Computed values

At the a Pourbaix diagram (r2SCAN, with tabulated energies of ions and oxides) level, Na2Ba3Sr3Ca2B6N12 (R-3m) (pH: 7) shows a Pourbaix decomposition energy at pH 7 and 1.23 V of 3.21 eV per atom, a mole fraction of constituent elements other than O and H leached or evolved as gas at 1.23 V, pH 7 of 100 % and a V(O-containing solid products)/V(parent) at pH 7, E = 1.23 V of 0.0. At the a Pourbaix diagram (r2SCAN, with tabulated energies of ions and oxides) level, the Ti-Nb-Mo compound TiNbMo (No. 156) (pH: 7) shows a Pourbaix decomposition energy at pH 7 and 1.23 V of 8.52 eV per atom, a mole fraction of constituent elements other than O and H leached or evolved as gas at 1.23 V, pH 7 of 31 % and a V(O-containing solid products)/V(parent) at pH 7, E = 1.23 V of 1.7.